HSE gives CaCuP$_2$O$_7$ (P$\bar{1}$, no. 2) a calculated minimum direct band gap of 4.19 eV. r2SCAN+rVV10 predicts that C$_{13}$H$_{13}$N$_5$S (P$\bar{1}$, no. 2) has a calculated minimum direct band gap of 2.86 eV. HSE predicts that Mg$_2$IrH$_5$ (I4mm, no. 107) has a calculated minimum direct band gap of 3.10 eV, a calculated energy gap including spin-orbit interaction of 1.28 eV and a calculated minimum vertical band gap in the presence of SOC of 3.02 eV. HSE predicts that Lu(SeO3)Cl (Pnma) has a calculated minimum direct band gap of 6.08 eV and a calculated energy gap including spin-orbit interaction of 5.97 eV. HSE gives MnNbO$_4$ (C2/m, no. 12) a calculated minimum direct band gap of 2.55 eV. r²SCAN predicts that elpasolite Cs$_2$NaErF$_6$ (remark: 4f levels left out) has a calculated minimum direct band gap of 8.10 eV. HSE gives LiTaS$_3$ (C2/m, no. 12) a calculated minimum direct band gap of 1.80 eV, a calculated energy gap including spin-orbit interaction of 1.72 eV and a calculated minimum vertical band gap in the presence of SOC of 1.79 eV. HSE predicts that LaIn2AlSe6 (C2/c) has a calculated minimum direct band gap of 2.20 eV and a calculated energy gap including spin-orbit interaction of 2.10 eV. HSE predicts that Na$_2$SiTeO$_6$ (R3, no. 146) has a calculated minimum direct band gap of 5.40 eV, a calculated energy gap including spin-orbit interaction of 5.26 eV and a calculated minimum vertical band gap in the presence of SOC of 5.40 eV. HSE predicts that Ba$_2$ZnS$_2$F$_2$ (P$\bar{4}$m2, no. 115) has a calculated minimum direct band gap of 3.30 eV and a calculated energy gap including spin-orbit interaction of 3.27 eV. HSE gives Bi$_3$In$_4$S$_{10}$ (P$\bar{1}$, no. 2) a calculated minimum direct band gap of 1.94 eV, a calculated energy gap including spin-orbit interaction of 1.29 eV and a calculated minimum vertical band gap in the presence of SOC of 1.59 eV. HSE gives Pb4Bi2S7 (R-3m) a calculated minimum direct band gap of 1.01 eV, a calculated energy gap including spin-orbit interaction of 0.49 eV and a calculated minimum vertical band gap in the presence of SOC of 0.49 eV. HSE gives RbSrCo$_2$Br$_8$ (P$\bar{1}$, no. 2) a calculated minimum direct band gap of 0.99 eV. HSE predicts that calcium amidoborane (CaB$_2$N$_2$H$_{10}$) (C2, no. 5) has a calculated minimum direct band gap of 5.81 eV and a calculated energy gap including spin-orbit interaction of 5.18 eV. r²SCAN gives magnesium thioaluminate (MgAl$_2$S$_4$) (I$\bar{4}$, no. 82) a calculated minimum direct band gap of 3.96 eV. As measured, MgAl2S4 (Pnma) has a band gap of 4.14 eV (single crystal, 300 K, optical energy gap). HSE predicts that KCrP$_2$S$_7$ (C2, no. 5) has a calculated minimum direct band gap of 3.08 eV.